Q: What does optB88-vdW give for half-Heusler BiPtLu?
A: The mean atomic volume is 24.7 Å^3/atom.

Task: estimate the r2SCANh result for Cr2GaC in P63/mmc.
Answer: mean atomic volume 12.1 Å^3/atom

Task: estimate the BEEF-vdW result for HgBaS2 in Pmc21.
Answer: mean atomic volume 29.5 Å^3/atom
Measurements on it find a volume of 27.86 Å³/atom (296 K, diffraction).

Task: estimate the HSEsol result for C15 Co2Ta.
Answer: mean atomic volume 13.1 Å^3/atom
In the lab, Co2Ta (Fd-3m) shows a volume of 12.59 Å³/atom (diffraction).

Q: What does HSE06 give for PbFeO4B in Pnma?
A: The mean atomic volume is 12.8 Å^3/atom.
When it is measured, the volume is 12.39 Å³/atom (293 K, diffraction).

Task: estimate the AM05 result for orthorhombic iron ditelluride.
Answer: mean atomic volume 20.3 Å^3/atom
As measured, FeTe2 (Pnnm) has a volume of 21.44 Å³/atom (diffraction).

Q: What does r2SCAN give for wurtzite cadmium sulfide in P63mc?
A: The mean atomic volume is 25.4 Å^3/atom.
As measured, it has a volume of 25.12 Å³/atom (diffraction).

Q: What does HSE06+D3 give for EuMnO3 in Pnma?
A: The mean atomic volume is 11.4 Å^3/atom.
Experiment gives it a volume of 11.67 Å³/atom (diffraction).